Calculated properties

Task: estimate the r²SCAN result for SrMg2Si2 (P-3m1, no. 164).
Answer: formation energy -0.10 eV per atom

Task: estimate the LDA result for half-Heusler TiPdGe.
Answer: formation energy -0.69 eV per atom

Q: What does r2SCAN+rVV10+SOC give for Cu2AgSn (P-6m2)?
A: The formation energy is 0.22 eV per atom.

Task: estimate the LAK result for Ru3Al (Immm) (remark: doubtful: it includes the strain energy of another functional's geometry).
Answer: formation energy -0.20 eV per atom

Task: estimate the LDA result for HfNbC2 (R-3m, no. 166) (remark: doubtful: it includes the strain energy of another functional's geometry).
Answer: formation energy -0.86 eV per atom

Q: What does GGA-PBE give for ScYGaN3 (P3m1, no. 156) (remark: doubtful: it includes the strain energy of another functional's geometry)?
A: The formation energy is -1.12 eV per atom.

Q: What does GGA-PBEsol give for 2H-silicon carbide (P63mc, no. 186) (started as wurtzite)?
A: The formation energy is -0.27 eV per atom.
Experimentally, SiC (F-43m) has a formation enthalpy of -73.1 kJ/mol, or -0.379 eV per atom (give or take 0.033, at 298 K).

Q: What does AM05 give for HfSiC2 (P3m1, no. 156)?
A: The formation energy is -0.02 eV per atom.

Q: What does GGA-PBE give for InAlP2 (P3m1)?
A: The formation energy is -0.40 eV per atom.

Task: estimate the MACE-MPA-0 (machine-learned potential) result for TiAl2Ru3 (P4/mmm, no. 123).
Answer: formation energy -0.73 eV per atom

Task: estimate the GGA-PBE result for TaWGe4 (P4/mmm).
Answer: formation energy -0.06 eV per atom

Task: estimate the r²SCAN result for Ti2VCN2 (P3m1, no. 156).
Answer: formation energy -1.46 eV per atom

Q: What does GGA-PBEsol give for Ta2RhAl5 (P4/mmm, no. 123)?
A: The formation energy is -0.26 eV per atom.

Q: What does GGA-PBEsol give for C40 vanadium disilicide (P6422, no. 181)?
A: The formation energy is -0.59 eV per atom.
As measured, it has a formation enthalpy of -112.4 kJ/mol (powder, high-temperature calorimetry).

Q: What does PET-MAD-S 1.6+D3(BJ) (machine-learned potential) give for rubidium azide (P4/mmm, no. 123)?
A: The formation energy is -0.26 eV per atom.
Measurements on RbN3 (I4/mcm) find a formation enthalpy of -0.29 kJ/mol.

Task: estimate the LDA result for antiperovskite Ti3InC (Pm-3m).
Answer: formation energy -0.65 eV per atom

Q: What does PW91 give for cubic perovskite cesium cadmium bromide (Pm-3m, no. 221)?
A: The formation energy is -1.47 eV per atom.
In the lab, CsCdBr3 (P63/mmc) shows a formation enthalpy of -743 kJ/mol, or -1.54 eV/atom (powder, 298.1 K, solution calorimetry).

Q: What does GGA-PBEsol give for Cu2ScGaO4 (R-3m, no. 166) (1 + 1 superlattice)?
A: The formation energy is -1.88 eV per atom.

Q: What does MACE-MPA-0 (machine-learned potential) give for TiNb2Ru3 (P4/mmm, no. 123)?
A: The formation energy is -0.39 eV per atom.

Q: What does SCAN give for A15 niobium-tin (remark: doubtful: it includes the strain energy of another functional's geometry)?
A: The formation energy is -0.26 eV per atom.
When NbSn0.3333 (alloy, Pm-3n) is measured, the formation enthalpy is -21.59 kJ/mol (298 K, Knudsen effusion mass spectrometry at high temperature).

Q: What does vdW-DF give for collapsed tetragonal Ca122?
A: The formation energy is -0.39 eV per atom.

Task: estimate the optB88-vdW result for TiAlCu2 (P4mm, no. 99).
Answer: formation energy -0.20 eV per atom

Q: What does PET-MAD-S 1.6 (machine-learned potential) give for WSiC2 (P3m1, no. 156)?
A: The formation energy is 0.25 eV per atom.

Task: estimate the GGA-PBEsol result for AlB2P2As (I-4m2, no. 119).
Answer: formation energy -0.17 eV per atom

Q: What does PET-OMat-S (machine-learned potential) give for Pd2AgSn (P-6m2, no. 187)?
A: The formation energy is -0.20 eV per atom.

Task: estimate the GGA-PBEsol result for Hf2ZrB6 (R-3m).
Answer: formation energy -1.09 eV per atom

Task: estimate the LDA result for TiMoN2 (P-6m2, no. 187).
Answer: formation energy -1.48 eV per atom

Task: estimate the LDA result for TaMoN (R3m, no. 160).
Answer: formation energy -0.76 eV per atom

Q: What does r²SCAN give for Hf2NbCN2 (P-3m1, no. 164)?
A: The formation energy is -1.42 eV per atom.

Q: What does r²SCAN give for RhNiAg2 (P4/mmm, no. 123) (remark: doubtful: it includes the strain energy of another functional's geometry)?
A: The formation energy is 0.33 eV per atom.

Q: What does r²SCAN give for SrGa4 (I4/mmm, no. 139)?
A: The formation energy is -0.48 eV per atom.

Task: estimate the vdW-DF-cx result for MgIn2GeN4 (I-4, no. 82).
Answer: formation energy -0.47 eV per atom